DFT results

HSE06@PBE predicts that a neutral In-on-Ga antisite (site 2 of 4) in InGa4AlN6 (P3m1) (36-atom cell) has a calculated largest energy gap near the Fermi level of 1.831 eV and a calculated HOMO-LUMO energy gap ΔE$_{HL}$ of 1.831 eV.

LDA predicts that a neutral B-site vacancy (site 1 of 2) in BN (P$\bar{6}$m2) (supercell of 48 atoms) has a calculated largest energy gap near the Fermi level of 2.902 eV and a calculated HOMO-LUMO energy gap ΔE$_{HL}$ of 0.000 eV. Experiment gives undoped BN (P-6m2) an optical gap of 6.04 eV (deep-UV cryogenic micro-photoluminescence of the exciton).

r2SCAN+rVV10 predicts that a neutral Te vacancy in PbMgSeTe (R3m) (28-atom cell) (remark: doubtful) has a calculated largest energy gap near the Fermi level of 0.714 eV.

LDA predicts that N substituting for O in calcite-type GaBO3 (R-3c) (4.17% N) has a calculated largest energy gap near the Fermi level of 2.525 eV and a calculated HOMO-LUMO energy gap ΔE$_{HL}$ of 1.002 eV.